Ga2Al4NAs5 (space group P3m1) was studied in PET-OMat-S (machine-learned potential) (remark: doubtful: the cell is unstable against strain in DFT), where its C11 equals -146.2 GPa, its C12 equals 314.7 GPa, its C13 equals 36.41 GPa, its C33 equals 154.4 GPa and its C44 equals 28.57 GPa.
CuSnO2 (copper tin oxide) (space group P4/nmm) was studied in PBE+D3(BJ) (remark: doubtful: the cell is unstable against strain in DFT), where its C11 equals 171.1 GPa, its C12 equals 110.4 GPa, its C13 equals 12.67 GPa, its C33 equals 40.07 GPa and its C44 equals -31.95 GPa.
intermetallic NbGa2 (space group P6222) was studied in r2SCAN meta-GGA (remark: doubtful: the cell is unstable against strain in DFT), where its C11 equals 178.9 GPa, its C12 equals 80.89 GPa, its C13 equals 80.01 GPa, its C33 equals 316.0 GPa and its C44 equals -42.73 GPa.
Within DFT-LDA, barium oxide (BaO) (space group P4/nmm) (remark: doubtful: the cell is unstable against strain in DFT) is found to have a C11 of 82.92 GPa, a C12 of 127.5 GPa, a C13 of 18.87 GPa, a C33 of 75.36 GPa and a C44 of 18.73 GPa.
Within MACE-MPA-0 (machine-learned potential), PbHgS2 (lead mercury sulfide) (space group R-3m) is found to have a C11 of 59.54 GPa, a C12 of 74.70 GPa, a C13 of 48.78 GPa, a C33 of 82.93 GPa and a C44 of -13.38 GPa.
Within PET-OMat-S (machine-learned potential), HfGe5N8 (space group I-4) is found to have a C11 of 185.2 GPa, a C12 of 189.5 GPa, a C13 of 133.7 GPa, a C33 of 199.2 GPa and a C44 of 94.74 GPa.
CaSrO2 (calcium strontium oxide) (space group P4/mmm) was studied in DFT (PBE) (remark: doubtful: the cell is unstable against strain in DFT), where its C11 equals 221.3 GPa, its C12 equals 90.13 GPa, its C13 equals -23.28 GPa, its C33 equals 120.8 GPa and its C44 equals -25.02 GPa.
NaCuLu2O4 (sodium copper lutetium oxide) (space group I-4m2) was studied in MACE-MPA-0 (machine-learned potential), where its C11 equals 170.6 GPa, its C12 equals 176.9 GPa, its C13 equals 74.68 GPa, its C33 equals 102.6 GPa and its C44 equals 51.60 GPa.
Within r2SCAN meta-GGA, SnO (space group R-3m) (on the lattice of NiO) is found to have a C11 of 726.5 GPa, a C12 of 791.9 GPa, a C13 of 1016 GPa, a C33 of 490.3 GPa and a C44 of 204.9 GPa.
rutile palladium(II) fluoride (space group P42/mnm) was studied in CHGNet 0.3.0 (machine-learned potential) (remark: doubtful: it relaxed to a cell whose proportions differ from the given one's by over 8%), where its C11 equals 83.22 GPa, its C12 equals 66.84 GPa, its C13 equals 93.56 GPa, its C33 equals 195.3 GPa and its C44 equals -0.54 GPa.
Within DFT (PBEsol), fcc platinum (remark: doubtful) is found to have a C11 of 362.4 GPa, a C12 of 257.8 GPa, a ν_VRH of 0.394 and a polycrystalline longitudinal sound velocity of 4.200 km s⁻¹. Experimentally, it has a C11 of 347 GPa (fcc), a C12 of 250.7 GPa (cubic, single crystal), a Poisson's ratio of 0.39 (298 K, annealed) and a longitudinal speed of sound of 3.96 km/s (298 K).
Within DFT (PBEsol), MoAl2 (space group I4/mmm) (remark: doubtful: the cell is unstable against strain in DFT) is found to have a C11 of 117.5 GPa, a C12 of 209.8 GPa, a C13 of 114.8 GPa, a C33 of 215.6 GPa and a C44 of 82.81 GPa.
KLaSn2Se6 (potassium lanthanum tin selenide) (space group P4/mmm) was studied in PET-OMAD-S (machine-learned potential), where its C11 equals 42.53 GPa, its C12 equals 57.60 GPa, its C13 equals 28.25 GPa, its C33 equals 73.04 GPa and its C44 equals 5.67 GPa.
Within SevenNet-l3i5 (machine-learned potential), GeZnO2 (space group P3m1) (remark: doubtful: it relaxed to a cell whose proportions differ from the given one's by over 8%) is found to have a C11 of 132.7 GPa, a C12 of 93.61 GPa, a C13 of 32.15 GPa, a C33 of 65.08 GPa and a C44 of -8.17 GPa.
Within revPBE, ruthenium (Ru) (space group Im-3m) (remark: doubtful: the cell is unstable against strain in DFT) is found to have a C11 of 48.10 GPa, a C12 of 382.8 GPa and a C44 of 172.6 GPa.
Within rVV10, SnCdO2 (tin cadmium oxide) (space group P4mm) (remark: doubtful: the cell is unstable against strain in DFT) is found to have a C11 of 43.69 GPa, a C12 of 57.30 GPa, a C13 of 16.30 GPa, a C33 of 26.84 GPa and a C44 of -13.27 GPa.
Within PBE+D3(BJ), SnGeP2 (space group R3m) is found to have a C11 of 94.22 GPa, a C12 of 18.93 GPa, a C13 of 3.35 GPa, a C33 of 31.89 GPa and a C44 of -8.03 GPa.
Within PET-OMAD-S (machine-learned potential), SrMg2PAs (space group P4mm) is found to have a C11 of 85.91 GPa, a C12 of 10.41 GPa, a C13 of 27.96 GPa, a C33 of 61.98 GPa and a C44 of -4.53 GPa.
intermetallic NbAg (space group P4/mmm) was studied in MACE-MPA-0 (machine-learned potential), where its C11 equals 227.8 GPa, its C12 equals 98.89 GPa, its C13 equals 111.2 GPa, its C33 equals 185.1 GPa and its C44 equals 77.49 GPa.
Within MACE-MPA-0+D3(BJ) (machine-learned potential), CsNaSeO4 (space group P-3m1) is found to have a C11 of 41.63 GPa, a C12 of 25.41 GPa, a C13 of 6.40 GPa, a C33 of 89.50 GPa and a C44 of -1.99 GPa.
intermetallic RuGa (space group Pm-3m) (in the unit cell of RuSi) was studied in DFT (PBEsol) (remark: doubtful), where its C11 equals 462.9 GPa.
CrTaN2 (chromium tantalum nitride) (space group R-3m) was studied in MACE-MPA-0 (machine-learned potential), where its C11 equals 388.6 GPa, its C12 equals 237.8 GPa, its C13 equals 247.8 GPa, its C33 equals 315.7 GPa and its C44 equals 105.2 GPa.
TaGe (tantalum germanide) (space group F-43m) was studied in MACE-MPA-0 (machine-learned potential), where its C11 equals 81.38 GPa, its C12 equals 73.50 GPa and its C44 equals -26.11 GPa.
Within GFN1-xTB (tight binding), CSi5N8 (space group R-3m) is found to have a C11 of 416.5 GPa, a C12 of 249.1 GPa, a C13 of 123.0 GPa, a C33 of 566.7 GPa and a C44 of -404.9 GPa.